Simulation summary

| crystal | space group | system | functional | remark | result | experiment |
|---|---|---|---|---|---|---|
| CdAlH5 | Immm | - | HSE06 hybrid DFT | - | formation energy 0.14 eV per atom | - |
| Pd6Si | P4/mmm | on the lattice of Au6Si | PET-OMat-S (machine-learned potential) | - | elastic constant C44 22.00 GPa; Poisson's ratio (Hill average) 0.334; longitudinal speed of sound in a polycrystal 3.245 km/s; transverse speed of sound in a polycrystal 1.619 km/s; elastic Debye temperature 206.2 K | - |
| C3H6N10O3 | P1 | at 2 GPa | HSE06+D3(BJ) | - | calculated smallest direct gap 2.523 eV | - |
| TiCo8 | I4/mmm | -0.8% uniaxial strain along [001] | DFT (PBEsol) | - | density of states within about 0.2 eV of the Fermi level 1.135 states/eV per atom; spin polarisation near the Fermi level -60.85 %; largest spin moment on one atom 1.377 μB; energy relative to the unstrained cell 0.421 meV/atom; uniaxial stress, positive in tension -1.350 GPa | - |
| TiRhCoTl | I-4m2 | on the lattice of TiRhCoCd | r2SCAN meta-GGA | - | Poisson's ratio (Hill average) 0.364; longitudinal speed of sound in a polycrystal 5.107 km/s; transverse speed of sound in a polycrystal 2.360 km/s; elastic Debye temperature 325.3 K | - |
| PdSe | R-3m | - | r2SCAN+rVV10 | - | density 7.967 g/cm³; mean distance to the nearest neighbour 2.444 Å; lattice constant a 3.761 Å; lattice constant c 18.93 Å; mean distance from the Pd site to its 6 nearest neighbours 2.552 Å | PdSe (P42/m): density = 7.8 g/cm³ |
| InGaAl8As4P6 | Pm | - | DFT (PBEsol) | - | bulk modulus 78 GPa | - |
| Ru2AgCu5 | P3m1 | - | PET-OMat-S (machine-learned potential) | - | shear modulus (Hill average) 56.88 GPa; Young's modulus (Hill average) 152.9 GPa; elastic constant C11 268.2 GPa; elastic constant C12 150.0 GPa; elastic constant C13 97.79 GPa; elastic constant C33 254.1 GPa | - |
| C18H10Cl2N2O4 | P21/c | at 2 GPa | HSE06+D3(BJ) | doubtful: the cell isn't fully relaxed | volume 9.2 Å³ per atom | C18H10Cl2N2O4 (P21/c) at ambient pressure: volume = 10.73 Å³/atom (300 K, diffraction) |
| MgSc4InC2 | P-6m2 | - | PET-OMat-S (machine-learned potential) | - | volume 19.2 Å³ per atom | - |
| Cd3PbS3Se | P4/mmm | - | TM | - | calculated band gap 0.00 eV | - |
| V4Fe7RhSi4 | P-43m | on the lattice of Mn4Fe7RhSi4 | MS-PBEl | - | net magnetic moment 0.28 μB per atom | - |